Sc3Te2S2 [C2/m] was studied in HSE06, where its calculated band gap Eg equals 0.00 eV.
Within HSE12s, Ba2CaRuSe6 [I4/m] is found to have a largest atomic spin magnetic moment of 0.000 μ_B.
Within r2SCAN, Cu3Ga2 [C2/m] is found to have a DOS within ~0.2 eV of EF of 0.255 states/eV per atom, a G_Hill of 42.09 GPa, a Hill-averaged Young's modulus of 113.7 GPa, a ħω_p (directional average) of 8.405 eV, a direction-averaged ρλ of 8.386 10⁻¹⁶ Ω m² and a Poisson's ratio (Hill) of 0.351.
Within r2SCAN, tetragonal platinous oxide (remark: doubtful: two programs disagree under PBEsol) is found to have a volume per atom of 13.0 Å³ per atom. Experimentally, PtO (P42/mmc) has a volume of 12.34 Å³/atom (diffraction).
Within HSE06, Na4Ni3Pd3 [Cm] (remark: doubtful) is found to have a ΔE_mix vs. Immm Na2Pd3 and Immm Na2Ni3 of -130.6 meV atom⁻¹.
Mg2Cd2SSe3 [P3m1] was studied in LDA, where its calculated band gap Eg equals 1.09 eV.
Within WC, half-Heusler ScNiSb is found to have a volume per atom of 18.4 Å³ per atom.
V2NiPd5 [I4/mmm] was studied in r2SCAN (remark: doubtful), where its DOS within ~0.2 eV of EF equals 0.916 states/eV per atom, its spin polarisation in the vicinity of the Fermi level equals 81.15 % and its largest atomic spin magnetic moment equals 1.788 μ_B.
Ti3IrRh2 [P4/mmm] was studied in PET-OMat-S (machine-learned potential), where its volume per atom equals 15.0 Å³ per atom.
Sr2Ca2Mg2AsP3 [Cm] was studied in PBEsol, where its isotropic aggregate VP equals 5.303 km s⁻¹, its aggregate shear-wave velocity VS equals 3.165 km s⁻¹ and its θD from elastic constants equals 359.0 K.
Within LDA, MnS2 (manganese disulphide) [R-3m] (remark: doubtful) is found to have a volume per atom of 15.7 Å³ per atom. As measured, MnS2 (Pa-3) has a volume of 18.76 Å³/atom (diffraction).
YRu2Ga2B [P4/mmm] was studied in SevenNet-l3i5 (machine-learned potential), where its G_Hill equals 48.55 GPa, its Hill-averaged Young's modulus equals 130.4 GPa, its c11 equals 268.2 GPa, its c12 equals 95.56 GPa, its c13 equals 81.83 GPa and its c33 equals 206.4 GPa.